## WMoS2Se2 in P3m1
PBE+D3(BJ) results
lattice parameter a: 3.213 angstrom
unit cell dimension c: 12.44 angstrom

## rock-salt LaO in Fm-3m, fluorine-on-oxygen substitution, 1 of 16 replaced
AM05 results
remark: doubtful: it includes the strain energy of another functional's geometry
substitutional energy: 0.94 eV

## NiCu3 (11-20) surface in R-3m, 3.7 Å thick film
r2SCAN meta-GGA results
remark: doubtful
E_vac − E_F: 4.44 eV

## SnO2, thin (100)-oriented layer, ca. 12 Å thick, outermost oxygen exchanged for selenium
WC results
density of states within about 0.2 eV of the Fermi energy: 0.097 states/eV per atom

## NaPF6 in Fm-3m
PBE0@PBE results
calculated minimum vertical band gap: 10.43 eV

## BiSbBr6 in C2
PET-MAD-S 1.6+D3(BJ) (machine-learned potential) results
heat of formation: -0.95 eV atom⁻¹

## galena (PbS) in Fm-3m, (001) surface, 8.8 Å film
PET-MAD-S 1.6 (machine-learned potential) results
γ_surf: 0.33 J m⁻²

## Sr2TiSnO6 (100) surface in P4/mbm, 5.7 Å thick film
DFT (PBE) results
ionization potential: 5.54 eV

## double perovskite Sr2MgWO6 (100) surface in I4/m, 8.3 Å thick film
SevenNet-l3i5 (machine-learned potential) results
γ_surf: 1.23 J m⁻²

## HfTaS2Te2 in P2/m
PBE+D3(BJ) results
mean layer spacing: 6.394 angstrom

## Al2TeSe in R3m
HSE03 results
calculated E_gap: 1.44 eV

## Sb2Te3 in Immm, (100) surface, 8.6 Å film
r2SCAN meta-GGA results
remark: doubtful: it includes the strain energy of another functional's geometry
γ_surf: 0.17 J m⁻²

## PbGa2GeTe2 in C2/m
DFT-LDA results
calculated E_gap: 0.00 eV

## rock-salt LiCl, neutral hydrogen at an interstitial site, 32-atom simulation cell
vdW-DF-cx results
total spin magnetic moment of the cell: 1 Bohr magnetons
maximum local spin moment: 0.610 Bohr magnetons

## zinc-blende AlSb (110) surface, 8.7 Å thick film
PBE+D4 results
ionization potential: 4.96 eV
expt.: ionisation energy = 5.22 eV (single crystal, (110) face, 2e+17 carriers per cm³, 300 K, p-type, photoemission threshold)

## Na3As-type Na3Sb, zinc-on-sodium substitution (11-fold site), 1 of 18 replaced
PET-OMat-S+D3(BJ) (machine-learned potential) results
substitutional energy: 1.17 eV

## MgMnO2 in C2/m, neutral vacant manganese site, 32-atom simulation cell
DFT (PBEsol) results
total spin magnetic moment of the cell: 7 Bohr magnetons
maximum local spin moment: 4.364 Bohr magnetons

## Si5C2Ge2Sn in R3m, B substituting for C (site 1 of 2), 16.7% B
DFT-LDA results
density of states within about 0.4 eV of the Fermi energy: 0.165 states/eV per atom

## Zn2SnGeO6 in R3, neutral tin-on-zinc antisite defect (site 2 of 2), 40-site supercell, all Δμ = 0 relative to the elemental phases
DFT-LDA results
remark: doubtful: it includes the strain energy of another functional's geometry
E_form: 1.68 eV

## AlBN2, two-dimensional structure
DFT-LDA results
maximum zone-centre phonon frequency ω_max of the modelled cell: 1298 cm⁻¹

## BaSr2Cl6 in P-6
DFT (PBEsol) results
heat of formation: -2.59 eV atom⁻¹

## SrI2 in Fm-3m, neutral Sr vacancy, 24-atom cell
RPBE results
calculated width of the largest electronic gap close to E_F: 3.591 eV
calculated E_LUMO − E_HOMO: 0.000 eV

## CdHg2Zn3Se6 (010) surface in Cm, 12.7 Å thick film
PBE+D3(BJ)+U results
remark: doubtful: it includes the strain energy of another functional's geometry
γ_surf: 0.36 J m⁻²

## Pd in Fm-3m
DFT (PBE) results
volume per atom: 15.4 A^3/atom
expt.: volume = 14.75 Å³/atom (diffraction)